DFT results

We ran GW (G0W0 from r²SCAN) on Na2AgTlF6 (#146) and found that its theoretical widest gap near the Fermi level is 4.208 eV and its theoretical gap between filled and empty levels is 4.208 eV.
When Mg5CrSi6O18 (#46) (far configuration) is calculated with HSE06, the theoretical widest gap near the Fermi level is 3.823 eV, the theoretical gap between filled and empty levels is 3.823 eV, the net spin moment of the cell is 8 μB, the largest spin moment on one atom is 3.326 μB and the interaction energy of the pair (negative for attraction) is -0.023 eV.
We ran PBEsol on the point defect Pb_Ba (9-fold site) in Ba4Hf3O10 (#139) (1 in every 8 substituted) and found that its theoretical widest gap near the Fermi level is 3.191 eV and its theoretical gap between filled and empty levels is 3.191 eV.
We ran r²SCAN+D3(BJ) on the point defect Hg_Ga (site 1 of 6) in ordered GaTe0.5S0.5 (#8) (1 in every 18 substituted) and found that its theoretical widest gap near the Fermi level is 1.238 eV and its theoretical gap between filled and empty levels is 0.000 eV.
We ran HISS on Al substituting for Ga in AgCd2GaSe4 (Pm) (1 in 4) and found that its theoretical widest gap near the Fermi level is 0.427 eV and its theoretical gap between filled and empty levels is 0.427 eV. In the lab, undoped AgCd2GaSe4 (Pmn21) shows a band gap of 1.7 eV (293 K, optical absorption edge).
We ran HSE06 on the point defect I_Te in ordered CdS0.4Se0.4Te0.2 (#8) (1 in every 4 substituted) and found that its theoretical widest gap near the Fermi level is 1.311 eV and its theoretical gap between filled and empty levels is 0.000 eV.
We ran HSE06+D3(BJ) on the point defect Se_Cl in RhTe6Cl3 (#167) (1 in every 12 substituted) and found that its theoretical widest gap near the Fermi level is 1.540 eV and its theoretical gap between filled and empty levels is 0.000 eV.
When the point defect Mn_Hf in strontium hafnate (#62) (1 in every 8 substituted) is calculated with HSE06, the theoretical widest gap near the Fermi level is 3.237 eV, the theoretical gap between filled and empty levels is 3.237 eV, the net spin moment of the cell is 3 μB and the largest spin moment on one atom is 2.796 μB. In the lab, SrHfO3 (Pnma) shows a band gap of 6.1 eV (film, spectroscopic ellipsometry).
We ran r²SCANh on the point defect V_O⁰ (site 2 of 2) in K2SnTeO6 (#146) (30-atom supercell) and found that its theoretical widest gap near the Fermi level is 3.171 eV and its theoretical gap between filled and empty levels is 3.171 eV.
We ran PBEsol on the point defect V_Se⁰ (site 2 of 6) in RaGa2SiSe6 (#1) (30-atom supercell) and found that its theoretical widest gap near the Fermi level is 1.974 eV and its theoretical gap between filled and empty levels is 1.974 eV.
We ran optB88-vdW on Bi substituting for Ca in CaSnO3 (R-3) (1 in 8) and found that its theoretical widest gap near the Fermi level is 2.686 eV and its theoretical gap between filled and empty levels is 0.000 eV. Experimentally, undoped CaSnO3 (R-3) has a band gap of 4.4 eV (powder, optical absorption).
We ran PBEsol on the point defect V_Bi⁰ (4-fold site) in KMg4Bi3 (#123) (32-atom supercell) and found that its theoretical widest gap near the Fermi level is 0.274 eV and its theoretical gap between filled and empty levels is 0.000 eV.